DFT results

* AsB2P (space group P-4m2, tetragonal), -2.4% uniaxial deformation along [100]: PBEsol on HSE06 bands+SOC (remark: doubtful) directionally averaged electron mobility at 300 K 833.5 cm²/(V s), longitudinal electron mobility (parallel to stress, 300 K) 583.6 cm²/(V s), μn (⊥ stress, avg., 300 K) 958.4 cm²/(V s), directionally averaged hole mobility at 300 K 3345 cm²/(V s), longitudinal hole mobility μh (along the stress, T = 300 K) 6059 cm²/(V s), mean hole mobility transverse to the applied stress at 300 K 1988 cm²/(V s)
* intermetallic MnPd2Pt (space group P4/mmm, tetragonal): DFT (r2SCAN) (remark: without LO-TO splitting) highest phonon wavenumber at q = 0 (without LO–TO splitting) 218 cm⁻¹
* Ga2STe4 (space group C2/m, monoclinic): HSE06+D3(BJ) volume per atom 27 Å^3/atom
* ordered Sn0.5Ge0.25Si0.25O2 (space group Imm2, orthorhombic): DFT (r2SCAN) minimum optical phonon frequency ω_min at the Γ point (imaginary modes negative) 110.6 cm⁻¹
* orthorhombic indium monosulfide: DFT-PBEsol lattice constant a 4.376 Å, unit cell dimension b 10.68 Å, c-axis lattice parameter 3.950 Å, ρ 5.283 g/cm3, mean nearest-neighbor separation 2.517 Å, average distance between S and its 3 nearest neighbours 2.555 Å; vs observed: a = 4.451, b = 10.65, c = 3.946 Å (orthorhombic, single crystal, 275 K, single-crystal X-ray diffraction, on the paper's own axes), density 5.2 g/cm³ (orthorhombic, 298 K)
* CuIn2PSe2 (space group I-4m2, tetragonal): Hartree-Fock calculated minimum direct energy gap 7.031 eV
* Na2CaHfTe4 (space group P2/m), at 6 GPa: DFT (r2SCAN) volume per atom 27 Å^3/atom
* intermetallic CaRuAl2 (space group P4/mmm, tetragonal): hybrid DFT (HSE06) (remark: without LO-TO splitting) highest phonon wavenumber at q = 0 (without LO–TO splitting) 402 cm⁻¹
* B7N3P2Sb2 (space group R3m, rhombohedral): DFT-PBEsol density of states within about 0.4 eV of the Fermi energy 0.169 states/eV per atom
* barium strontium copper oxide BaSrCu3O5 (space group Amm2, orthorhombic), -3% (001) biaxial strain, out-of-plane dimension fixed: r2SCAN+rVV10 density of states within about 0.2 eV of the Fermi energy 0.305 states/eV per atom, strain energy per atom 20.51 meV/atom, mean in-plane stress σ∥ (positive = tensile) -8.540 GPa
* intermetallic MgZrIrCo (space group F-43m, cubic), (110)-plane biaxial strain: +1.5%: HSE12 density of states within about 0.2 eV of the Fermi energy 0.055 states/eV per atom, strain energy per atom 7.626 meV/atom, mean in-plane stress σ∥ (positive = tensile) 5.154 GPa
* TlBiS2 (space group R3m), on the lattice of TlBiSe2: HISS (remark: without LO-TO splitting) highest phonon wavenumber at q = 0 (without LO–TO splitting) 239 cm⁻¹
* intermetallic TiMnIrNi (space group Pmmm, orthorhombic): r2SCAN+rVV10 (remark: not the ground state) density of states within about 0.2 eV of the Fermi energy 0.458 states/eV per atom, average Fermi velocity 4.011 10⁵ m/s, near-EF spin polarization -72.40 %, maximum local spin moment 3.635 Bohr magnetons
* stannite-type Cu2GeHgS4, -2.25% uniaxial deformation along [110]: MACE-MPA-0 (machine-learned potential) volume per atom 20 Å^3/atom; vs observed: unstrained Cu2GeHgS4 (I-42m): volume 19.84 Å³/atom (diffraction)
* sodium sulfide (Na2S) (space group Pnma, orthorhombic): hybrid DFT (HSE06) ρ 2.031 g/cm3, mean nearest-neighbor separation 2.776 Å, lattice constant a 7.116 Å, unit cell dimension b 4.298 Å, c-axis lattice parameter 8.344 Å, average distance between Na and its 3 nearest neighbours 2.828 Å; vs observed: Na2S (Fm-3m): density 1.856 g/cm³ (293 K)
* LuTaN2O (space group Ima2): DFT-PBEsol minimum optical phonon frequency ω_min at the Γ point (imaginary modes negative) 68.38 cm⁻¹, orientationally averaged electronic relative permittivity εr,∞ 10.12, n_avg (long-wavelength limit, mean over directions) 3.180
* zinc nitride ZnN6 (space group P2_1/c, monoclinic), (001)-plane biaxial strain: +2%: rVV10 (remark: without LO-TO splitting) highest phonon wavenumber at q = 0 (without LO–TO splitting) 2168 cm⁻¹
* lanthanum gallium aluminum germanide La2GaAl2Ge (space group P-6m2, hexagonal), (0001)-plane biaxial strain: +0.5%: r2SCAN+SOC density of states within about 0.2 eV of the Fermi energy 0.402 states/eV per atom
* C6HfSi2V3 (space group P3m1, trigonal): DFT-PBEsol minimum optical phonon frequency ω_min at the Γ point (imaginary modes negative) 39.69 cm⁻¹
* intermetallic CoNiCuAl3 (space group P3m1, trigonal): DFT (r2SCAN) basal-plane ρe-ph at 300 K 7.932 μΩ·cm, c-axis ρe-ph at 300 K 9.579 μΩ·cm, electron-phonon interaction constant lambda 0.196, conduction-electron mean free path at 300 K 20.14 nm
* Al3BN2P2 (space group P-4m2, tetragonal), +2.4% (001) biaxial strain, out-of-plane dimension fixed: DFT (r2SCAN) minimum optical phonon frequency ω_min at the Γ point (imaginary modes negative) 186.5 cm⁻¹
* lithium yttrium nickel silicide LiYNiSi (space group F-43m, cubic), keeping the LiYPdSi lattice: DFT-PBEsol minimum optical phonon frequency ω_min at the Γ point (imaginary modes negative) 130.0 cm⁻¹
* lanthanum fluoride selenide (LaSeF) (space group R-3m, rhombohedral): DFT-PBEsol bulk modulus 60 GPa
* magnesium mercury nitride Mg2HgN2 (space group C2/m, monoclinic): r2SCAN+rVV10 volume per atom 15 Å^3/atom